Benchmark for KFeCl3 (Pnma)

Volume
- calculated, r2SCAN+U+rVV10: 23.16 Å³/atom
- calculated, PET-OMat-S (machine-learned potential): 24.39 Å³/atom
- calculated, r2SCAN+rVV10: 22.89 Å³/atom
- calculated, MACE-MPA-0 (machine-learned potential): 25.13 Å³/atom
- calculated, r2SCAN+U: 23.91 Å³/atom
- calculated, GGA-PBE: 24.72 Å³/atom
- calculated, GGA-PBEsol: 22.3 Å³/atom
- lab: 23.70 Å³/atom (diffraction)
- lab: 23.71 Å³/atom (diffraction)

Curie-Weiss temperature
- calculated, r2SCAN+U: 22 K
- lab: 10 K